TaNbCN in Pmn21 was studied in HSE, where its DOS near EF (about ±0.2 eV) equals 0.282 states/eV per atom.

Within LDA, SnSi3 in R3m (in the unit cell of GeSi3) is found to have a DOS near EF (about ±0.2 eV) of 0.101 states/eV per atom.

Within optB88-vdW, CaYIr2Ga in Imm2 (+4.5% shear strain between [001] and [100]) is found to have a DOS near EF (about ±0.2 eV) of 0.546 states/eV per atom.

Within HSEsol, RePt8 in I4/mmm is found to have a DOS near EF (about ±0.2 eV) of 0.785 states/eV per atom.

NbTi2InB in P4/mmm (on the lattice of HfTi2InB) was studied in r²SCAN, where its DOS near EF (about ±0.2 eV) equals 0.734 states/eV per atom, its directionally averaged bare plasma frequency equals 2.854 eV, its ħω_p,ab equals 2.527 eV, its intraband plasma energy for polarisation parallel to the c axis equals 3.415 eV, its ρ × λ (directional average) equals 16.18 10⁻¹⁶ Ω m² and its bulk resistivity × MFP, basal plane equals 21.44 10⁻¹⁶ Ω m².

Zr2TiVN4 in P3m1 was studied in WC, where its DOS near EF (about ±0.2 eV) equals 0.539 states/eV per atom.

Within SCAN, Zr3C2 in C2/m is found to have a DOS near EF (about ±0.2 eV) of 0.362 states/eV per atom.

Mn2InGa2 in Cmmm was studied in WC (remark: not the ground state), where its DOS near EF (about ±0.2 eV) equals 0.666 states/eV per atom, its degree of spin polarisation around EF equals -32.57 % and its maximum spin magnetic moment on a single atom equals 2.780 μB.

TaRuCo in P63/mmc (uniaxial strain ∥ [0001]: +1.5%) was studied in r²SCAN, where its DOS near EF (about ±0.2 eV) equals 0.599 states/eV per atom, its strain-induced change in total energy equals 3.664 meV per atom and its axial stress under uniaxial loading (tensile positive) equals 5.673 GPa.

MnCo in Pmma (biaxially strained by +0.5% in the (001) plane) was studied in HSE, where its DOS near EF (about ±0.2 eV) equals 0.437 states/eV per atom, its Fermi velocity averaged over the Fermi surface equals 5.699 10⁵ m/s, its strain-induced change in total energy equals 1.095 meV per atom and its mean in-plane normal stress in the tension-positive convention equals 3.384 GPa.

Ag2Ru5 in I4/mmm was studied in AM05, where its DOS near EF (about ±0.2 eV) equals 1.034 states/eV per atom.

Within r²SCAN, Sc3ZrO in Pm-3m is found to have a DOS near EF (about ±0.2 eV) of 1.422 states/eV per atom, a VRH shear modulus G of 34.26 GPa, an E_Hill of 91.45 GPa, a C11 of 110.9 GPa, a C12 of 82.98 GPa and a C44 of 61.51 GPa.

Within HSEsol, Nb2TaIr in P42/mmc is found to have a DOS near EF (about ±0.2 eV) of 0.314 states/eV per atom.

CrW2 in C2/m was studied in vdW-DF3-opt1, where its DOS near EF (about ±0.2 eV) equals 0.590 states/eV per atom.

TaNbPt3 in Cmcm was studied in r²SCAN-L (remark: doubtful), where its DOS near EF (about ±0.2 eV) equals 0.644 states/eV per atom.

IrSiGe in Pmn21 was studied in LDA, where its DOS near EF (about ±0.2 eV) equals 0.330 states/eV per atom.

NiAs-type chromium monoselenide was studied in BEEF-vdW (remark: not the ground state), where its DOS near EF (about ±0.2 eV) equals 0.395 states/eV per atom, its Fermi velocity averaged over the Fermi surface equals 3.233 10⁵ m/s, its degree of spin polarisation around EF equals 88.95 % and its maximum spin magnetic moment on a single atom equals 3.779 μB. Measurements on it find an ordered moment of 2.9 μB (powder, for Cr, in the basal plane, neutron diffraction).

Within GGA-PBEsol, CaMn2P2 in P-3m1 is found to have a DOS near EF (about ±0.2 eV) of 0.666 states/eV per atom, a degree of spin polarisation around EF of 13.19 % and a maximum spin magnetic moment on a single atom of 1.656 μB. As measured, CaMn2P2 (P-3m1) has an ordered moment of 4.2 μB (for Mn, give or take 0.5, at a low temperature, by neutron diffraction, on a single crystal).

Within LDA, ZrRuPdSi2 in I-4m2 is found to have a DOS near EF (about ±0.2 eV) of 0.409 states/eV per atom.

Within HSE, LaSc3N4 in P4/mmm is found to have a DOS near EF (about ±0.2 eV) of 0.087 states/eV per atom.

YSc2Rh3 in P4/mmm was studied in LDA (remark: doubtful), where its DOS near EF (about ±0.2 eV) equals 0.358 states/eV per atom.

TiIrCoAl in F-43m was studied in r²SCAN-L, where its DOS near EF (about ±0.2 eV) equals 0.306 states/eV per atom, its Fermi velocity averaged over the Fermi surface equals 4.009 10⁵ m/s, its degree of spin polarisation around EF equals 99.92 % and its maximum spin magnetic moment on a single atom equals 1.102 μB.

Within r²SCAN+rVV10, CrB4 in Immm (+0.8% biaxial strain in the (001) plane) is found to have a DOS near EF (about ±0.2 eV) of 0.109 states/eV per atom, a strain-induced change in total energy of 1.920 meV per atom and a mean in-plane normal stress in the tension-positive convention of 5.150 GPa.

Within LDA, Pb5GeSn4 in I-4m2 (under 4 GPa) is found to have a DOS near EF (about ±0.2 eV) of 0.112 states/eV per atom.